{"compound": "K₂LiOsO₆", "space_group": "Fmm2, #42", "method": "r²SCAN", "cell volume per atom [A^3/atom]": 13.2}
{"compound": "Mn₂O(OH)₃", "space_group": "C2/m, #12", "method": "r2SCAN+U+rVV10", "remark": "the magnetic order is undecided", "max. atomic moment [Bohr magnetons]": 4.17, "magnetization [T]": 0.00, "ferromagnetic stabilization energy relative to the lowest competing magnetic order [meV per magnetic atom]": -9}
{"compound": "Ti3Se3SCl4", "space_group": "P1", "method": "HSEsol", "E_form [eV atom⁻¹]": -1.50}
{"compound": "hexagonal SrMnO₃", "space_group": "P6₃/mmc, #194", "method": "PBEsol+DMFT at 600 K, paramagnetic", "largest unscreened (instantaneous) local moment along one axis within DMFT [Bohr magnetons]": 3.12, "maximum persistent local moment μ_loc (one Cartesian component, paramagnetic DMFT) [Bohr magnetons]": 2.9, "DMFT band gap in the paramagnetic phase [eV]": 2.2, "experimental value": "SrMnO3 (4H hexagonal perovskite, P63/mmc): band gap = 2.5 eV (film, UV-Vis transmission)"}